Ti2WIn (P4/mmm) by vdW-DF3-opt2 => theoretical E_g 0.0 eV
CdPbAs2 (P-4m2), on the lattice of CdSnAs2 by LDA => mean density of states in a window of roughly ±0.2 eV centred on E_F 0.143 states/eV per atom
I2BrF (C2/m) by rVV10 => polycrystalline shear modulus in the Voigt-Reuss-Hill approximation 4.06 GPa, Young's modulus (Voigt–Reuss–Hill average) 11.05 GPa, highest Γ-point phonon frequency of the simulation cell 373.7 cm^-1, mixing energy relative to IBr and IF in the Cmcm structure -6.045 meV per atom, Poisson's ratio (Voigt–Reuss–Hill average) 0.362
hexagonal molybdenum(IV) telluride by rev-vdW-DF2 => volume per atom 26 A^3/atom [expt.: volume = 24.96 Å³/atom (diffraction)]
tetragonal AgCuCdGeS4 (I-4) by r2SCAN => m_e* 0.14 m_e
rhombohedral tetraaluminium tricarbide (R-3m), +0.75% biaxial strain in the (11-20) plane by PBEsol => volume per atom 12 A^3/atom [expt.: unstrained Al4C3 (R-3m): volume = 11.42 Å³/atom (diffraction)]
orthorhombic KBaI3 (Cmcm) by r2SCAN => direction-averaged optical dielectric constant 3.110, mean long-wavelength refractive index 1.764
tetragonal HfZr4Ag (P4/mmm) by HSE06 (remark: without LO-TO splitting) => highest Γ-point phonon frequency 189 cm^-1
Ta3NbVN5 (P3m1) by r²SCAN+SOC => volume per atom 10 A^3/atom
TiPtNiZn (I-4m2), -1.5% uniaxial strain along [100] by MGGAC => average band velocity magnitude at E_F 1.679 10⁵ m/s
tetragonal BSi2As (I-42d) by SevenNet-0 (machine-learned potential) => bulk modulus K 80 GPa
MgZnSe2 (R-3m) by r2SCAN => lattice parameter a 3.819 Å, lattice parameter c 18.69 Å, volumetric mass density 5.226 g/cm^3, average nearest-neighbor distance 2.684 Å